PtO2 in Pa-3, -2.4% isotropic strain within the (111) plane by DFT-PBEsol -> volume 9.6 Å³/atom
Sc4ZrSe in C2/c by MACE-MPA-0 (machine-learned potential) -> volume 24.2 Å³/atom
BaPt in P63/mmc by WC -> elastic constant C44 18.28 GPa, Poisson's ratio (Hill average) 0.350, longitudinal speed of sound in a polycrystal 3.213 km/s, transverse speed of sound in a polycrystal 1.544 km/s, elastic Debye temperature 167.4 K
In2TiSe3 in P21/m by TM (remark: doubtful: it includes the strain energy of another functional's geometry) -> formation energy -0.69 eV/atom
Ti2FeIr2PdTl2 in P-4m2, keeping the Ti2FeIr2PdAl2 lattice by DFT (LDA) -> magnetic moment 0.05 μB/atom
TaWCo6 in Pmm2, -2% isotropic strain within the (001) plane by DFT-r2SCAN -> density of states within about 0.2 eV of the Fermi level 0.686 states/eV per atom, spin polarisation near the Fermi level -31.21 %, largest spin moment on one atom 0.966 μB
Cu2Sb-type MnAlGe by DFT (LDA) -> magnetic moment 0.66 μB/atom [experiment: saturation moment per atom = 0.567 μB (Cu2Sb type, spontaneous moment)]
TiPt2Al in P4/mmm, keeping the TiCu2Al lattice by EAM (force field) (remark: doubtful: it relaxed to a cell whose proportions differ from the given one's by over 8%) -> shear modulus (Hill average) 52.67 GPa, Young's modulus (Hill average) 146.8 GPa, elastic constant C11 293.9 GPa, elastic constant C12 171.2 GPa, elastic constant C13 219.0 GPa, elastic constant C33 255.9 GPa
Ta3Ti5 in R32 by DFT-r2SCAN -> density of states within about 0.2 eV of the Fermi level 1.399 states/eV per atom
Ba3NbFe2S9 in P-3m1 by AM05 -> density of states within about 0.4 eV of the Fermi level 0.622 states/eV per atom, spin polarisation near the Fermi level -34.60 %, largest spin moment on one atom 2.928 μB
NiAg in Pmma, collinear AFM, moments changing sign from one (010) plane to the next by DFT-HSE06 -> calculated band gap 0.00 eV
AuCuIn2 in P-6m2 by DFT-r2SCAN (remark: doubtful) -> mean Fermi velocity 9.629 10⁵ m/s
Au2SiSe3 in Cc by PET-OMat-S+D3(BJ) (machine-learned potential) -> shear modulus (Hill average) 18.83 GPa, Young's modulus (Hill average) 48.16 GPa, Poisson's ratio (Hill average) 0.279, longitudinal speed of sound in a polycrystal 2.786 km/s, transverse speed of sound in a polycrystal 1.542 km/s, elastic Debye temperature 179.8 K
La3Co7Pd2 in R-3m by optB88-vdW -> magnetic moment 0.63 μB/atom
C16H10O4S10 in P-1 by r2SCAN+D3(BJ) -> lattice constant a 8.068 Å, lattice constant b 9.288 Å, lattice constant c 14.67 Å, density 1.836 g/cm³, mean distance to the nearest neighbour 1.341 Å, shortest distance from C to its first shell of neighbours 1.084 Å [experiment: a = 8.117, b = 9.283, c = 14.75 Å (single crystal, 110 K, single-crystal X-ray diffraction, on the paper's own axes)]
LaAu2GaO4 in C2/m by DFT-HSE06 -> formation energy -1.63 eV/atom